{"compound": "Sc₂Pd₃Au₄", "space_group": "C2/m", "method": "PET-OMAD-S (machine-learned potential)", "average volume per atom [Å³/atom]": 16.4}
{"compound": "CaY₂HfAs₄", "space_group": "P2/m", "system": "V(Y)⁰ center (site 1 of 2), 32 atoms/cell", "method": "DFT-PBEsol", "DOS within ~0.4 eV of EF [states/eV per atom]": 0.311}
{"compound": "In₅Al₃P₃As₅", "space_group": "Pm", "system": "V(As)⁰ center (site 4 of 5), 32 atoms/cell", "method": "DFT-r2SCAN", "avg. 1NN radial relaxation around the defect (+ outward, − inward) [angstrom]": -0.044, "largest displacement of a host atom [angstrom]": 0.777}
{"compound": "SrBiO₃", "space_group": "R3", "method": "DFT-HSE06", "average volume per atom [Å³/atom]": 16.4, "experimental value": "SrBiO3 (P21/c): volume 15.38 Å³/atom (diffraction)"}
{"compound": "Rb₂HOCl", "space_group": "P2₁/m", "method": "SevenNet-0+D3(BJ) (machine-learned potential)", "lowest zone-center optical phonon frequency (negative if imaginary) [1/cm]": 36.67}
{"compound": "V₂Ga", "system": "(110) film, thickness t ≈ 11 Å", "method": "DFT-PBEsol", "WF [eV]": 4.72}
{"compound": "ZrTiAg", "space_group": "P4/nmm", "method": "DFT (LDA)", "DOS within ~0.2 eV of EF [states/eV per atom]": 0.846}
{"compound": "CaPtAuAl₂", "space_group": "P4/nmm", "method": "PET-OMAD-S (machine-learned potential)", "formation energy from the elements [eV atom⁻¹]": -0.82}
{"compound": "AlIn", "space_group": "Pmma", "method": "HSE03", "calculated band gap [eV]": 0.00}
{"compound": "In₂VO₅", "space_group": "Cmcm", "system": "(001) facet, 5.1 Å thick film", "method": "DFT-r2SCAN", "WF [eV]": 3.27}
{"compound": "Pd₁₂CuSb₃", "space_group": "P4/mmm", "system": "V(Sb)⁰ center (site 1 of 2), 32-atom supercell, referenced to the pure elements", "method": "r2SCAN+SOC", "remark": "doubtful: it includes the strain energy of another functional's geometry", "formation enthalpy [eV]": 2.76}
{"compound": "Sc4AuGa3", "space_group": "P4/mmm", "system": "(110) surface, 7.1 Å film", "method": "DFT-r2SCAN", "γ_surf [J/m2]": 1.24}
{"compound": "Ra₂LaOsO₆", "space_group": "Fm3̄m", "system": "(110) facet, 6.1 Å thick film", "method": "DFT-PBEsol", "remark": "not the ground state", "IP [eV]": 2.68}
{"compound": "Sb2SSe2", "space_group": "C2/m", "method": "r2SCAN+D3(BJ)", "average volume per atom [Å³/atom]": 26.1}
{"compound": "MgCdTe2", "space_group": "Pmc21", "system": "(110) surface, 11.9 Å film", "method": "DFT-PBEsol", "electron affinity (EA) [eV]": 3.78}
{"compound": "TiSiC₂", "space_group": "R3m", "system": "(112̄0) facet, 7.9 Å thick film", "method": "DFT-r2SCAN", "remark": "doubtful: the cells may differ in a second way, such as a distortion that only some of them made, so their differences needn't come from the stated change", "γ_surf [J/m2]": 2.06}
{"compound": "VAgGa", "space_group": "P4/nmm", "system": "W(V) center, 1 in every 8 substituted", "method": "DFT (LDA)", "DOS within ~0.4 eV of EF [states/eV per atom]": 0.499}
{"compound": "CsRbTl₂I₄", "space_group": "P2/m", "system": "Cs(Rb)⁰ center, 32-atom supercell, referenced to the pure elements", "method": "DFT-r2SCAN", "formation enthalpy [eV]": -0.09}
{"compound": "MgLa₃Al₂", "space_group": "P4/mmm", "system": "(110) facet, 7.9 Å thick film", "method": "DFT-r2SCAN", "γ_surf [J/m2]": 0.90}
{"compound": "Cs₂BaHg₂S₄", "space_group": "C2/m", "method": "DFT-r2SCAN", "formation energy from the elements [eV atom⁻¹]": -1.16}
{"compound": "Au₃CuIn", "space_group": "P2₁/c", "system": "(001) facet, 8.3 Å thick film", "method": "DFT-PBEsol", "average distance from each atom to its closest neighbor [angstrom]": 2.641, "height difference between the highest and lowest nuclei in the film [angstrom]": 7.119, "separation of the closest pair of atoms [angstrom]": 2.546}
{"compound": "GaAl2B2N5", "space_group": "Imm2", "method": "r2SCAN+SOC", "average volume per atom [Å³/atom]": 8.6}
{"compound": "ZrCu₉Zn₂", "space_group": "C2/m", "system": "Zn(Cu)⁰ center (site 3 of 3), 36 atoms/cell", "method": "DFT-HSE06", "DOS within ~0.4 eV of EF [states/eV per atom]": 0.376}
{"compound": "Zr₂RuGa₃", "space_group": "P6₃/mmc", "method": "PET-OMat-S (machine-learned potential)", "K0 [GPa]": 134}
{"compound": "Cs₂SbOF₅", "space_group": "I4mm", "method": "DFT-r2SCAN", "CBM effective mass [m_0]": 0.77}
{"compound": "MgCd₂Se₃", "space_group": "Cm", "system": "As(Se) center (site 2 of 6), 1 in every 12 substituted", "method": "DFT-HSE06", "calculated occupied-unoccupied gap [eV]": 0.000}
{"compound": "In₂AlN₃", "space_group": "P6₃mc", "system": "V(Al)⁰ center, 48 atoms/cell", "method": "DD-RSH-CAM", "calculated max. energy gap near EF [eV]": 1.673, "calculated occupied-unoccupied gap [eV]": 1.673, "total spin moment per cell [Bohr magnetons]": 3, "max. atomic spin moment ms [Bohr magnetons]": 0.762}
{"compound": "Nb₆Mo₅Ge", "space_group": "C2/m", "method": "HISS", "DOS within ~0.4 eV of EF [states/eV per atom]": 0.454}
{"compound": "InS", "space_group": "Pnnm", "system": "C substituting for S, 12.5% C", "method": "HISS", "calculated max. energy gap near EF [eV]": 1.393, "calculated occupied-unoccupied gap [eV]": 1.221, "experimental value": "undoped InS (Pnnm): band gap 1.9 eV (single crystal, 300 K, optical measurements)"}
{"compound": "La₂Ir₃RhSi₄", "space_group": "P4̄m2", "system": "Ir(Rh)⁰ center, 40 atoms/cell", "method": "DFT-HSE06", "DOS within ~0.4 eV of EF [states/eV per atom]": 0.272}
{"compound": "TiRhPtZn", "space_group": "I4̄m2", "method": "AM05", "remark": "doubtful: it includes the strain energy of another functional's geometry", "formation energy from the elements [eV atom⁻¹]": -0.81}
{"compound": "Na2SeS", "space_group": "P63mc", "method": "DFT-r2SCAN", "reciprocal of the direction-averaged inverse hole effective mass [m_0]": 0.840, "NaSe–NaS mixing energy (P63/mmc endmembers as reference) [meV per atom]": 10.36}